Computed values

SiC (P-6m2) by r2SCAN meta-GGA => length of lattice vector a 3.070 Å, lattice parameter c 5.358 Å, crystal density 3.045 g cm⁻³, mean NN distance 1.768 Å, average distance from C to its 4 nearest neighbors 1.831 Å; vs lab value: SiC (phase not stated, 6-layer polytype): density 3.22 g/cm³ (ceramic, hot-pressed armor grade SiC-N, mixed 6H, 15R, 3C polytypes)
ScInO<sub>3</sub> (P6<sub>3</sub>/mmc) by HSE06 hybrid DFT => theoretical maximum bandgap in the neighbourhood of the Fermi energy 3.755 eV, theoretical HOMO-LUMO energy gap ΔE<sub>HL</sub> 3.755 eV
MoTaN<sub>2</sub> (P-3m1) by DFT (PBE) => D(E) averaged from about 0.2 eV below to about 0.2 eV above E<sub>F</sub> 0.389 states/eV per atom, average band velocity magnitude at E<sub>F</sub> 6.198 10⁵ m/s
ReCs<sub>2</sub>Cl<sub>6</sub> (Fm-3m), Cl-site Se, site fraction 1/24 by HSE06 hybrid DFT (remark: doubtful) => theoretical maximum bandgap in the neighbourhood of the Fermi energy 1.065 eV
ordered HfSnS<sub>3.5</sub>Te<sub>0.5</sub> (Cm), Hf-site Zr, site fraction 1/4 by r2SCAN meta-GGA => length of lattice vector a 12.88 Å, unit cell dimension b 7.502 Å, lattice parameter c 7.384 Å, average distance from the impurity site to the 5 nearest atoms 2.575 Å, volume change per atom 0.340 %
ordered Cd<sub>0.4</sub>Zn<sub>0.6</sub>S<sub>0.6</sub>Te<sub>0.4</sub> (R3m), Te-site Sb (site 2 of 2), site fraction 1/8 by DFT (PBEsol) => ΔE<sub>sub</sub> 1.31 eV
ordered Cd<sub>0.5</sub>Zn<sub>0.5</sub>Te (P3m1), (11-20) slab, 8.8 Å thin film by r2SCAN+D3(BJ) => theoretical E<sub>g</sub>^dir 2.249 eV
HfGeTe<sub>4</sub> (Cmc2<sub>1</sub>), (110) slab, 7.7 Å thin film by DFT (PBE) => ionization potential (IP) 4.72 eV
ScCl<sub>3</sub> (R-3), two-dimensional structure, 1 ML by GLLB-SC => electron band mass 1.98 m₀
MoSeTe (P63mc), sheet, 1 layer by PBE+D3(BJ) (remark: doubtful) => electron affinity χ 3.39 eV
Bi<sub>3</sub>SbSe<sub>6</sub>, neutral Se vacancy (site 3 of 6) in a sheet, relative to the pure elements, supercell of 20 atoms by PBE+D3(BJ) (remark: doubtful: it includes the strain energy of another functional's geometry) => E<sub>f</sub> 2.22 eV
Cd6S5Se (P3m1), Ag substituting for Cd (site 3 of 6), 16.7% Ag by DFT (PBEsol) => length of lattice vector a 4.116 Å, lattice parameter c 20.32 Å, average distance from the impurity site to the 4 nearest atoms 2.497 Å, volume change per atom -2.069 %
ordered W<sub>0.5</sub>Mo<sub>0.5</sub>Te<sub>2</sub> (Pmmn), two-dimensional structure, layer count 2 by HSE06 hybrid DFT => electron affinity χ 3.62 eV
ZrSi<sub>2</sub> (Cmcm) by DFT (PBE) => length of lattice vector a 3.703 Å, unit cell dimension b 14.79 Å, lattice parameter c 3.678 Å, crystal density 4.860 g cm⁻³, mean NN distance 2.583 Å, shortest interatomic distance d<sub>min</sub> 2.418 Å; vs lab value: a = 3.72, b = 14.76, c = 3.67 Å (diffraction, on the paper's own axes), density 4.87 g/cm³ (orthorhombic)
ordered Mg<sub>0.8</sub>Cd<sub>0.2</sub>O (Immm) by DFT (PBEsol) => hole effective mass m<sub>h</sub>* harmonically averaged over directions 1.776 m₀
ordered Sn<sub>0.25</sub>Si<sub>0.75</sub> (P3m1), (11-20) slab, 6.0 Å layer with hydrogen surface passivation by HSEsol => theoretical electronic band gap 2.68 eV
ordered Hf<sub>0.2</sub>Ti<sub>0.8</sub>N (R-3m), Hf-site Pb, site fraction 1/4 by r2SCAN meta-GGA => D(E) averaged from about 0.4 eV below to about 0.4 eV above E<sub>F</sub> 0.381 states/eV per atom
Si2CGe (P63mc), neutral Si-on-C antisite, 32-atom cell, from the pure elements by PET-OMat-S (machine-learned potential) => E<sub>f</sub> -0.08 eV
ordered In<sub>0.5</sub>Ga<sub>0.25</sub>Al<sub>0.25</sub>N (I-4), In-site Ti (site 2 of 2), site fraction 1/8 by DFT (PBEsol) (remark: doubtful) => net spin magnetic moment per cell 0.182 μB, max. atomic spin moment m<sub>s</sub> 0.149 μB
C14 Fe<sub>2</sub>Sc, Fe-site Cu (site 1 of 2), x_Cu = 12.5% by DFT-LDA => D(E) averaged from about 0.4 eV below to about 0.4 eV above E<sub>F</sub> 1.071 states/eV per atom, spin polarization ratio near the Fermi energy -8.29 %, net spin magnetic moment per cell 7.624 μB, max. atomic spin moment m<sub>s</sub> 1.357 μB
Sn4As3 (R-3m), neutral Sn interstitial, 28-atom cell, Sn-rich by DFT-LDA (remark: doubtful: it includes the strain energy of another functional's geometry) => E<sub>f</sub> 1.52 eV
NiCoFe<sub>2</sub> (P4/mmm) by DFT (PBEsol) => length of lattice vector a 3.563 Å, lattice parameter c 3.398 Å
Cd2SSe (P3m1) by Stillinger-Weber (force field) => G<sub>Hill</sub> 35.97 GPa, polycrystalline Young's modulus (Hill) 89.22 GPa, stiffness matrix element C11 107.1 GPa, stiffness matrix element C12 34.42 GPa, stiffness matrix element C13 30.06 GPa, stiffness matrix element C33 111.5 GPa
D0a Ni<sub>3</sub>Nb by r2SCAN meta-GGA => length of lattice vector a 4.216 Å, unit cell dimension b 5.063 Å, lattice parameter c 4.511 Å, crystal density 9.277 g cm⁻³, mean NN distance 2.502 Å, shortest interatomic distance d<sub>min</sub> 2.491 Å; vs lab value: a = 4.25, b = 5.11, c = 4.54 Å (diffraction, on the paper's own axes)